First-principles data

MnS [I-4m2], -2% biaxial strain in the (001) plane by r2SCAN+rVV10 -> net spin moment 0.0 μ_B/atom
WS₂ [P6₃/mmc], under biaxial strain of +2.4% in the (0001) plane by PBE+D3(BJ) -> calculated minimum vertical band gap 1.534 eV [observed: unstrained WS2 (P63/mmc): smallest direct gap 1.97 eV (spectroscopic ellipsometry)]